[r2SCAN] CaPt₇Sb₂P₂ in I4/mmm, no. 139, In_Sb defect, 1/4 substitution: length of lattice vector a = 3.920 Å, c lattice constant = 29.45 Å, ⟨d⟩ from the doped site to its 5 NNs = 2.804 Å, lattice volume change on a per-atom basis = -0.171 %
[HSE06] Y₂FeGa₆ intermetallic in Fm-3m, no. 225, (111) face, 19.8-Å-thick slab: theoretical band gap E_g = 0.00 eV
[rev-vdW-DF2] Cd₂SeTe in P4/nmm, no. 129: density of states N(E) averaged over approximately E_F ± 0.4 eV = 0.379 states/eV per atom
[r2SCAN] (11-20)-oriented Y₃PS₂ surface in P-3m1, no. 164, 3.9-Å-thick slab: density of states N(E) averaged over approximately E_F ± 0.2 eV = 0.723 states/eV per atom
[r2SCAN] PdAu₂ intermetallic in R-3m, no. 166, (10-11) face, 3.7-Å-thick slab: specific surface energy = 1.37 J/m²
[HSE06] Ni2Ge3O8 in C2/m, (100) surface, 14.1 Å film: maximum site-projected spin moment = 1.743 Bohr magnetons
[r2SCAN] Ba₃Sr₂Pd intermetallic in Immm, no. 71, (100) face, 8.7-Å-thick slab: density of states N(E) averaged over approximately E_F ± 0.2 eV = 0.988 states/eV per atom
[HSE06] Ag₂CdSiS₄ in Pmn2₁, no. 31, Se_Cd defect, 1/4 substitution: theoretical largest E_g near the Fermi energy = 2.305 eV, theoretical energy gap between occupied and unoccupied states = 2.305 eV [measured: undoped Ag2CdSiS4 (Pmn21): band gap = 2.56 eV (powder, diffuse reflectance)]
[MS-B86bl] Nb₃Mo₄ intermetallic in R3m, no. 160, V_Mo× defect (next to 7 Mo and 7 Nb), supercell of 28 atoms: density of states N(E) averaged over approximately E_F ± 0.4 eV = 0.776 states/eV per atom
[WC] AgVF6 in R-3, neutral Ag vacancy, 32-atom cell, from the pure elements (remark: doubtful: it includes the strain energy of another functional's geometry): ΔE_f = 1.26 eV
[r2SCAN] SnGe5 in P-3m1, neutral Ge vacancy (site 5 of 5), 36-atom cell, Ge-rich: ΔE_f = 2.71 eV
[HISS] BeAg₂SnS₄ (beryllium silver tin sulfide) in I-42m, no. 121, (100) face, 5.2-Å-thick slab: IP = 6.31 eV